Calculated properties

compound  space group  case  theory  remark  result  experiment
diamond cubic Si  Fd-3m  (111) surface, 15.8 Å film, hydrogen-capped  DFT (PBE)  -  valence band maximum below the vacuum level 4.7 eV  -
W2Pt4NiSi5  Pm  -  r2SCAN meta-GGA  -  ΔHf -0.4 eV atom⁻¹  -
MnP-type iridium monosilicide(100) surface  Pnma  film thickness 11.1 Å  DFT (PBE)  -  E_vac − EF 4.9 eV  IrSi (Pnma): work function 5.08 eV (photoemission in UHV)
In2GaSb3  P3m1  -  PET-OMAD-S (machine-learned potential)  without LO-TO splitting  highest Γ-point phonon frequency 201 cm^-1  -
PtSeTe  P-3m1  -  PW91  doubtful: it includes the strain energy of another functional's geometry  ΔHf -0.3 eV atom⁻¹  -
GaAlO3  R32  -  LDA (VWN)  -  calculated largest energy gap near the Fermi level 3.669 eV; calculated energy separation between the highest filled and lowest empty states 3.669 eV  GaAlO3 (alloy, R-3c): band gap 6.45 eV (film, XPS energy-loss onset)
TaNbAsP  Imm2  (010) surface, 10.3 Å film  DFT (PBE)  -  calculated band gap Eg 0.0 eV  -
Y2CH2(11-20) surface  P-3m1  film thickness 5.4 Å  DFT (PBEsol)  -  surface energy 1.7 J/m^2  -
SnSi3Ge4  Cm  neutral Ge vacancy (site 8 of 8), 48-atom cell  DFT (PBE)  -  mean outward relaxation of the nearest neighbours around the defect -0.480 angstrom; largest displacement of a host atom 0.527 angstrom  -
In5GaAl4Sb10  Pm  -  r2SCAN+D3(BJ)  doubtful: it includes the strain energy of another functional's geometry  formation energy referenced to the Cm phases of Ga3Al2Sb5 and In3Al2Sb5 2.944 meV atom⁻¹  -
SnGeO4  I-4m2  neutral Sn-on-Ge antisite, 30-atom cell  DFT (PBE)  -  mean outward relaxation of the nearest neighbours around the defect 0.114 angstrom; largest displacement of a host atom 0.157 angstrom  -
InGaAl2P3As  Cm  -  DFT (PBE)  doubtful  direction-averaged optical dielectric constant 10.02; zero-frequency electronic refractive index (directional average) 3.166  -